Computed values

Measurements on Cr2Te3 (trigonal, Cr-deficient NiAs-type, P-31c) find an ordered moment of 2.6 μB (for Cr, neutron diffraction). We ran DFT-PBE on rhombohedral Cr₂Te₃ [R3̄] and found that its average DOS within approximately ±0.4 eV of the Fermi level is 0.333 states/eV per atom, its spin polarization near the Fermi level is 29.62 % and its maximum local spin moment is 3.192 Bohr magnetons.
We ran DFT-PBEsol on a neutral iron vacancy defect (Vac_Fe) in tetragonal NaFeAs [P4/nmm] (24-atom cell) (remark: doubtful) and found that its average DOS within approximately ±0.4 eV of the Fermi level is 0.583 states/eV per atom, its spin polarization near the Fermi level is -5.97 %, its net magnetic moment of the simulation cell (spin only) is 1.419 Bohr magnetons and its maximum local spin moment is 0.950 Bohr magnetons.
We ran DFT-PBE on phosphorus on the carbon site (P_C) (next to 3 Mo and 3 Ti) in trigonal TiMo₃Al₂C₂ [P3m1] (1 in 8) and found that its average DOS within approximately ±0.4 eV of the Fermi level is 0.486 states/eV per atom.
We ran DFT-PBEsol on an ultrathin sheet of TaWTe₂S₂ and found that its average DOS within approximately ±0.4 eV of the Fermi level is 0.526 states/eV per atom and its alloy formation energy referenced to the corresponding TaWS₄ and TaWTe₄ sheets is -8.420 meV/atom.
When monoclinic NiZn [C2/m] is calculated with DFT-PBE, the average DOS within approximately ±0.4 eV of the Fermi level is 0.383 states/eV per atom, the Drude ħω_p (rms average over x, y and z) is 6.157 eV and the product of resistivity and electron mean free path, averaged over directions is 10.05 10⁻¹⁶ Ω m².
We ran vdW-DF-C09 on hexagonal LaSc₇ [P6̄m2] and found that its average DOS within approximately ±0.4 eV of the Fermi level is 1.700 states/eV per atom.
We ran DFT-PBE on aluminum on the nickel site (Al_Ni) in rhombohedral PdNi [R3̄m] (25% Al) (remark: doubtful) and found that its average DOS within approximately ±0.4 eV of the Fermi level is 1.067 states/eV per atom and its spin polarization near the Fermi level is -34.26 %.
We ran DFT-PBEsol on Al substituting for Si in Ti2SiGe [Pmmm] (25% Al) and found that its average DOS within approximately ±0.4 eV of the Fermi level is 0.657 states/eV per atom.
We ran DFT-PBE on a neutral native nitrogen interstitial (Nᵢ) in rhombohedral Hf₂Zr₂C₃N [R3̄m] (32-atom cell) and found that its average DOS within approximately ±0.4 eV of the Fermi level is 0.162 states/eV per atom.
When substitutional zinc (Zn_Al) in tetragonal Al [I4/mmm] (1 in 36) is calculated with DFT (LDA), the average DOS within approximately ±0.4 eV of the Fermi level is 0.398 states/eV per atom.
We ran DFT (r2SCAN) on a neutral gold-on-silver antisite (Au_Ag) (next to 2 Ag, 1 Au, 5 Cu and 4 Sn) in monoclinic AuAg₃Cu₈Sn₄ [Cm] (32-atom cell) and found that its average DOS within approximately ±0.4 eV of the Fermi level is 0.275 states/eV per atom.
We ran DFT-PBEsol on hexagonal Laves phase NbFe₂ (remark: doubtful) and found that its average DOS within approximately ±0.4 eV of the Fermi level is 1.301 states/eV per atom, its spin polarization near the Fermi level is 0.96 % and its maximum local spin moment is 0.868 Bohr magnetons.
When the (101̄0) surface of hexagonal WN [P6₃mc] (7.6 Å film) is calculated with rev-vdW-DF2, the average DOS within approximately ±0.4 eV of the Fermi level is 0.589 states/eV per atom.
We ran rSCAN on rhombohedral CoNiSi₄ [R3̄m] and found that its average DOS within approximately ±0.4 eV of the Fermi level is 0.173 states/eV per atom.
When cubic MoOSe [P2₁3] is calculated with r2SCAN+rVV10 (remark: doubtful: the average over energy may be far from the value at the Fermi level itself, and can even change the other way), the average DOS within approximately ±0.4 eV of the Fermi level is 0.817 states/eV per atom.
When germanium on the aluminum site (Ge_Al) (9-fold site) in cubic Ti₆Ir₇Al₁₆ [Fm3̄m] (1 in 16) is calculated with DFT-PBE, the average DOS within approximately ±0.4 eV of the Fermi level is 0.417 states/eV per atom.
We ran PW91 on tantalum on the titanium site (Ta_Ti) in tetragonal MgTiCu₂ [P4/mmm] (25% Ta) and found that its average DOS within approximately ±0.4 eV of the Fermi level is 0.703 states/eV per atom, its spin polarization near the Fermi level is 4.29 %, its net magnetic moment of the simulation cell (spin only) is 1.337 Bohr magnetons and its maximum local spin moment is 0.396 Bohr magnetons.
When a neutral Co vacancy in fluorite-type CoSi2 [Fm-3m] (24-atom cell) is calculated with DFT (LDA), the average DOS within approximately ±0.4 eV of the Fermi level is 0.332 states/eV per atom.
We ran DFT (LDA) on a neutral hafnium vacancy defect (Vac_Hf) in hexagonal HfZr [P6̄m2] (36-atom cell) and found that its average DOS within approximately ±0.4 eV of the Fermi level is 1.073 states/eV per atom.
We ran DFT (r2SCAN) on orthorhombic In₂Te₃ [Immm] and found that its average DOS within approximately ±0.4 eV of the Fermi level is 0.476 states/eV per atom.
We ran GFN1-xTB (tight binding) on trigonal NbMoSSe₃ [P3m1] (remark: doubtful: it relaxed to a cell whose proportions differ from the given one's by over 8%) and found that its average DOS within approximately ±0.4 eV of the Fermi level is 0.533 states/eV per atom.
We ran DFT-PBEsol on chromium on the manganese site (Cr_Mn) in cubic MnS₂ [Fd3̄m] (25% Cr) (remark: doubtful) and found that its average DOS within approximately ±0.4 eV of the Fermi level is 0.475 states/eV per atom and its net magnetic moment of the simulation cell (spin only) is 10.44 Bohr magnetons.
When monoclinic HfInC₂ [P2/m] is calculated with rev-vdW-DF2, the average DOS within approximately ±0.4 eV of the Fermi level is 0.441 states/eV per atom.
We ran AM05 on lithium on the palladium site (Li_Pd) (next to 4 Mn, 4 Ni and 4 Pd) in orthorhombic MnFePd₃Ni₃ [Pmmm] (16.7% Li) and found that its average DOS within approximately ±0.4 eV of the Fermi level is 0.732 states/eV per atom, its spin polarization near the Fermi level is -32.85 %, its net magnetic moment of the simulation cell (spin only) is 18.63 Bohr magnetons and its maximum local spin moment is 3.706 Bohr magnetons.
We ran DFT-PBE on zirconium on the tungsten site (Zr_W) (site 2 of 3) in tetragonal W₇Mo [P4̄m2] (7.14% Zr) and found that its average DOS within approximately ±0.4 eV of the Fermi level is 0.508 states/eV per atom.
When TiRuO4 [Cmmm] is calculated with DFT (r2SCAN), the average DOS within approximately ±0.4 eV of the Fermi level is 0.374 states/eV per atom, the spin polarization near the Fermi level is -81.42 % and the maximum local spin moment is 1.144 Bohr magnetons.
When delta3-MoN is calculated with DFT-PBE, the average DOS within approximately ±0.4 eV of the Fermi level is 0.400 states/eV per atom.
When orthorhombic HfZr₃NbN₅ [Imm2] is calculated with DFT (LDA), the average DOS within approximately ±0.4 eV of the Fermi level is 0.368 states/eV per atom.
We ran DFT-PBE on bismuth on the titanium site (Bi_Ti) (site 1 of 2) in orthorhombic ZrTi₄N₅ [Immm] (25% Bi) and found that its average DOS within approximately ±0.4 eV of the Fermi level is 0.398 states/eV per atom.
When Ta2ZrPtSe8 [C2] is calculated with optB88-vdW, the average DOS within approximately ±0.4 eV of the Fermi level is 0.514 states/eV per atom.
Experimentally, Fe0.5Ni0.5 (alloy, Fm-3m) has an ordered moment of 2.54 μB (single crystal, for Fe, 300 K, disordered, neutron scattering). When tetrataenite (NiFe) is calculated with DFT (LDA), the average DOS within approximately ±0.4 eV of the Fermi level is 0.729 states/eV per atom, the spin polarization near the Fermi level is -35.30 % and the maximum local spin moment is 2.648 Bohr magnetons.
We ran DFT-PBE on a sheet of TaSn2S5Se and found that its average DOS within approximately ±0.4 eV of the Fermi level is 0.197 states/eV per atom.